Calculated properties

famatinite-type In<sub>0.25</sub>Ga<sub>0.75</sub>N, (100) surface plane, 11.6 Å thick by DFT (PBEsol) → VBM depth below vacuum 4.48 eV
CaLaRh<sub>4</sub>In<sub>2</sub> (P-6m2), (11-20) surface plane, 6.8 Å thick by DFT (PBEsol) → density of electronic states g(E) within roughly 0.2 eV on either side of the Fermi level 0.962 states/eV per atom
SrTcO<sub>3</sub> (C2/m), (100) surface plane, 12.2 Å thick by DFT (PBEsol) → VBM depth below vacuum 3.50 eV
SrMnCr2O8 (P-3), W_Cr defect, site fraction 1/6 by rVV10+U (remark: not the ground state) → net spin magnetic moment per cell 15 μB, max. atomic spin moment m<sub>s</sub> 4.475 μB
NbAgGa2 (P4/mmm), Ge substituting for Ga, 1 in 16 by HSE06 hybrid DFT → density of electronic states g(E) within roughly 0.4 eV on either side of the Fermi level 0.223 states/eV per atom
Sr<sub>2</sub>Al<sub>7</sub>Si (P-4m2) by DFT (PBEsol) → density of electronic states g(E) within roughly 0.4 eV on either side of the Fermi level 0.320 states/eV per atom
CsCl-type VTc, (110) surface plane, 4.2 Å thick by DFT (PBEsol) → surface formation energy 3.14 J m⁻²
WNi<sub>8</sub> (I4/mmm) by r2SCAN meta-GGA → calculated bandgap energy 0.00 eV
Pd2Au3Sn2 (C2/m) by r2SCAN meta-GGA → lattice constant a 9.258 Å, b 3.548 Å, lattice parameter c 7.826 Å, density 13.48 g/cc, mean nearest-neighbour distance 2.755 Å, interaxial angle β in the conventional cell 93.60 °
KMgCuS<sub>2</sub> (P2/c), neutral copper monovacancy (VCu), relative to the pure elements, supercell of 40 atoms by r2SCAN+D3(BJ) (remark: doubtful: it includes the strain energy of another functional's geometry) → formation energy 1.45 eV
C15 NbCr2 (Fd-3m), Ge substituting for Cr, 1 in 16 by r2SCAN+rVV10 (remark: doubtful: it includes the strain energy of another functional's geometry) → energy of substitution -1.47 eV
Ba<sub>3</sub>Y<sub>4</sub>O<sub>9</sub> (R3), lanthanum-on-yttrium substitution (LaY) (site 2 of 4), 1-in-8 replacement by GW (G0W0 from r2SCAN) → calculated largest gap near E<sub>F</sub> 4.704 eV, calculated gap between the highest occupied and lowest unoccupied levels 4.704 eV; vs experiment: undoped Ba3Y4O9 (R3): band gap = 5.59 eV (powder, diffuse reflectance)